YAu2Al4Si (space group P4/nmm), In substituting for Au (5-fold site), 1 in 8 by r2SCAN → density of states within about 0.4 eV of the Fermi level 0.204 states/eV per atom
HfTi2Si2(101) surface (space group P4/mbm, #127), 10.5 Å slab by r2SCAN → surface energy 2.45 J/m²
Ta2VMn3 (space group P6_3/mmc, #194) by PBEsol+DMFT → largest lasting moment of a d shell in the paramagnet 0.797 μB, largest instantaneous moment of a d shell 2.183 μB, mass enhancement of the quasiparticles 1.667
Mg3HgTe4 (space group P-43m) by WC → formation energy -0.65 eV per atom
CaScCuS3 (space group Cmcm, #63), yttrium at the scandium position, 1/6 substitution by PET-MAD-S 1.6 (machine-learned potential) → substitution energy -0.51 eV
La4Ga2Al (space group R-3m, #166), tin at the gallium position, 1/8 substitution by r2SCAN+rVV10 → substitution energy -0.52 eV
L12 TiCo3 (space group Pm-3m) by MACE-MPA-0 (machine-learned potential) → volume 11.7 Å³ per atom; vs measured: volume 11.80 Å³/atom (diffraction)
Ti3NSe (space group Cmcm, #63) by PBEsol → formation energy -1.37 eV per atom
TiTaNbIr(110) surface (space group F-43m, #216), 6.7 Å slab by HSE06 → work function 4.53 eV
Co3Al2Si (space group P4/mmm), (110) surface, 3.9 Å film by PBEsol → work function 4.89 eV
A15 Mo3Ge, cobalt at the germanium position, 1/8 substitution by LDA (remark: doubtful: it includes the strain energy of another functional's geometry) → substitution energy 0.86 eV
Ba3Sr3BiSb2Cl3 (space group Cm, #8) by HISS → volume 38.2 Å³ per atom
KBiSeTe(11-20) surface (space group R3m, #160), 6.6 Å slab by r2SCAN → ionization energy 4.52 eV
In4S2Se3Te, isolated sheet by PBEsol+D3(BJ) (remark: doubtful) → electron affinity 5.41 eV
Ta12Sn3Au (space group Fm-3) by PET-MAD-S 1.6 (machine-learned potential) → formation energy -0.05 eV per atom
NbW2CN2 (space group Amm2, #38), oxygen at the nitrogen position (next to 2 Nb and 4 W), 10% O-doped by PBEsol → density of states within about 0.4 eV of the Fermi level 0.346 states/eV per atom